r2SCAN predicts that Pt3Bi2S2 (I213) has a heat of formation of -0.38 eV/atom.
r²SCAN+U predicts that rodolicoite (iron phosphate) (remark: without scattering by spins) has a κL along a at 300 K (BTE, r2SCAN+U) of 1.36 W m⁻¹ K⁻¹, a lattice contribution to the thermal conductivity along b at 300 K (Peierls–Boltzmann equation, r2SCAN with a Hubbard U correction) of 1.36 W m⁻¹ K⁻¹, a phonon thermal conductivity in the c direction at 300 K from the BTE with r2SCAN+U force constants of 2.31 W m⁻¹ K⁻¹, a maximum directional κL at 300 K from the r2SCAN+U phonon Boltzmann transport equation of 2.31 W m⁻¹ K⁻¹ and an average κL at 300 K without isotope scattering (r2SCAN+U, phonon BTE) of 1.68 W m⁻¹ K⁻¹.
r2SCAN predicts that SnHgCu2Te3Se (Cm, no. 8) (remark: without scattering by electrons) has a lattice thermal conductivity along the a axis at 300 K from the Boltzmann transport equation with r2SCAN of 2.22 W m⁻¹ K⁻¹, a phonon thermal conductivity along b at 300 K from r²SCAN Boltzmann transport calculations of 2.17 W m⁻¹ K⁻¹, a phonon thermal conductivity along the c axis at 300 K from r2SCAN Boltzmann transport calculations of 1.88 W m⁻¹ K⁻¹, a direction-averaged phonon thermal conductivity of the isotopically pure crystal at 300 K from the Boltzmann transport equation with r2SCAN of 2.03 W m⁻¹ K⁻¹ and a maximum directional lattice thermal conductivity at 300 K from the Boltzmann transport equation with r2SCAN of 2.22 W m⁻¹ K⁻¹.
PBEsol, with HSE06's band energies predicts that Li2SrSnTe4 (I-42m) has a percentage of n-type resistivity due to acoustic-phonon scattering, rounded to the nearest 5% of 0.00 %, a momentum relaxation time τm of electrons of 21 fs, an electron mobility along the highest-mobility axis (full matrix elements) of 110 cm²/Vs, an n-type Seebeck coefficient magnitude predicted by that model for 10¹⁸ carriers/cm³ of 340 μV K⁻¹, a HSE06 electron DOS effective mass of 0.33 m_e and a μe ⊥ c (tetragonal, trigonal or hexagonal) of 100 cm²/Vs.
HSE06 gives LuScB2O6 (R-3, no. 148) a BTE-calculated a-axis lattice thermal conductivity κL at T = 300 K at the HSE06 level of 10.23 W m⁻¹ K⁻¹, a κ_lat along the b axis at 300 K from the phonon Boltzmann equation in HSE06 of 10.23 W m⁻¹ K⁻¹, a κL along c at 300 K (HSE06, phonon BTE) of 8.30 W m⁻¹ K⁻¹, a MFP below which phonons contribute 50% of κ_lat at 300 K (HSE06, BTE) of 66.3 nm, a Tr(κL)/3 of the isotope-pure crystal at 300 K from the phonon Boltzmann equation with HSE06 of 9.73 W m⁻¹ K⁻¹ and a Γ_4ph/Γ_total of heat-carrying modes (300 K, BTE, HSE06) of 4.7 %.
Meep, on r²SCAN gives Sm2Ru (Pnma) an image contrast of the mask's dense lines of 92.9 % and a mask ΔBF between two pitches of 13.0 nm.
Boltzmann equation in r²SCAN gives SmLiSe2 (R-3m, no. 166) a r2SCAN BTE mode-averaged phonon linewidth normalized by frequency at 300 K of 16.80 %.
HSE06 gives Li2ZnGeO4 (Pc) a calculated band-gap energy of 5.09 eV.
r2SCAN predicts that the IrMg4Ca(100) surface (Pmma, no. 51) has a surface energy of 0.82 J/m^2.
r2SCAN predicts that MnVP (Pnma, no. 62) has a theoretical density of 6.34 g/cc, an E_hull (compound itself excluded from the hull) of -39 meV/atom, a crystal binding energy relative to isolated atoms of 4.51 eV/atom and a N(EF) of 0.60 per eV per atom.
r²SCAN, at 300 K with vibrations predicts that Ni3Fe2 (I4/mmm, no. 139) has an equilibrium volume at 300 K (r2SCAN + phonons) of 11.17 Å³/atom.
r2SCAN gives the sodium orthosilicate(101) surface (P-1, no. 2) a surface energy of 0.60 J/m^2.
r2SCAN predicts that the FeTbB(001) surface (P4/nmm, no. 129) has a surface energy of 0.74 J/m^2.
r2SCAN predicts that Ti4C3N (R-3m, no. 166) has a net magnetization of 0.00 μB/atom.
r²SCAN+rVV10 predicts that Sb3Se4 (C2/m, no. 12) has a rigidity modulus of 13 GPa and a modulus of elasticity of 34 GPa.
Boltzmann equation in r²SCAN+U gives MnCa5O6 (C2/m, no. 12) (remark: without scattering by spins) a lattice thermal conductivity anisotropy κ_max/κ_min at 300 K (r2SCAN+U, BTE) of 1.45, a lattice thermal conductivity along the least conductive direction at 300 K (BTE, r2SCAN+U) of 4.77 W m⁻¹ K⁻¹, an average lattice thermal conductivity at 300 K from the Boltzmann transport equation with r2SCAN+U of 5.63 W m⁻¹ K⁻¹ and a mean phonon thermal conductivity κph at 300 K and 20 nm grain size calculated using r2SCAN with a Hubbard U correction of 3.25 W m⁻¹ K⁻¹.
TASK gives ordered MgSn0.5Ge0.5P2 (I-4, no. 82) a calculated difference between the minimum direct gap and the fundamental gap with the TASK functional of 0.23 eV.
r²SCAN+rVV10 gives zinc blende magnesium selenide a heat of formation of -1.45 eV/atom. As measured, MgSe (phase not stated) has a formation enthalpy of -65.2 kcal/mol, or -1.41 eV/atom (298 K).
r2SCAN gives the BiYO3(01-12) surface (R3c, no. 161) a surface energy of 0.77 J/m^2.
r²SCAN+rVV10 predicts that barium bromoiodide (Pnma, no. 62) has a cell volume per atom of 36.9 Å³/atom.
Boltzmann equation in r²SCAN+rVV10 gives Er3GaS6 (Cmc21) a proportion of κL due to wave-like phonon tunnelling at 300 K (Boltzmann equation, r2SCAN) of 5.47 %, a κL,max/κL,min at 300 K (r2SCAN, BTE) of 1.42, a lowest principal lattice thermal conductivity at 300 K from the phonon Boltzmann equation with r2SCAN force constants of 3.02 W m⁻¹ K⁻¹, a r2SCAN BTE mode-averaged phonon linewidth normalized by frequency at 300 K of 1.47 % and a direction-averaged lattice thermal conductivity κL at 300 K from dispersion-corrected r2SCAN of 3.84 W m⁻¹ K⁻¹.
r2SCAN predicts that the ordered Mg0.5Hg0.5Sn0.5Si0.5P2(123) surface (I-4, no. 82) (remark: may be polar) has a surface energy of 0.82 J/m^2.
derived from AMSET without the carriers' screening of phonons (r²SCAN's bands fitted to HSE06's, with spin-orbit coupling), and from the phonons' Boltzmann equation (r²SCAN+rVV10) gives Ga4SiSb2Se (I-42m) a maximum p-type thermoelectric figure of merit at 600 K (κL scaled from 300 K) of 0.319.
LDA predicts that antimony telluride (R-3m, no. 166) has a compression modulus of 44 GPa. In the lab, Sb2Te3 (R-3m) shows a bulk modulus of 40 GPa (equation of state with B' = 4.0).